Calculated properties

compound & symmetry & system & functional & remark & result & expt. \\
\hline
tetragonal Ta3W2Pt5 & P4/mmm, no. 123 & - & MACE-MPA-0 (machine-learned potential) & - & compression modulus 292 GPa & - \\
monoclinic ordered W0.5Mo0.5SSe & Cm, no. 8 & under biaxial strain of +1.5% in the (100) plane, other dimensions fixed & PBE+D3(BJ) & - & computed minimum direct band gap 1.324 eV & W0.5Mo0.5SSe (alloy, P63/mmc): optical gap 1.74 eV (nanostructure, UV-Vis absorbance) \\
trigonal PdAu6Cu2Sn3 & P-3m1, no. 164 & under 6 GPa pressure & GGA-PBEsol & - & theoretical density 14.74 g/cm3; nearest-neighbor distance averaged over all atoms 2.681 Å; mean radius of the first coordination shell around the gold site 2.939 Å & - \\
TaMoCN & Pmm2 & - & DFT-LDA & - & DOS within ~0.2 eV of EF 0.121 states/eV per atom & - \\
stishovite (SiO2) & P42/mnm & - & PBE+D2 & doubtful: it includes the strain energy of another functional's geometry & energy per atom referenced to the P1 structure 49.66 meV/atom & - \\
trigonal Co2Pd & P-3m1, no. 164 & under uniaxial strain of -1.5% in the [0001] direction & GGA-PBE & - & DOS within ~0.2 eV of EF 0.899 states/eV per atom; mean Fermi velocity ⟨vF⟩ 3.613 10⁵ m/s; spin polarisation in the vicinity of the Fermi level -64.06 %; largest local magnetic moment (spin contribution) 1.800 μB; strain energy Es 2.796 meV/atom; uniaxial stress (tension positive) -4.529 GPa & - \\
monoclinic ordered Sb2Se0.5Te2.5 & Cm, no. 8 & under 4 GPa pressure & r²SCAN+D3(BJ) & - & cell volume per atom 28.5 Å^3/atom & - \\
cubic CoNi5O8 & F-43m, no. 216 & - & PBE+U & - & formation energy from the elements -1.12 eV/atom & - \\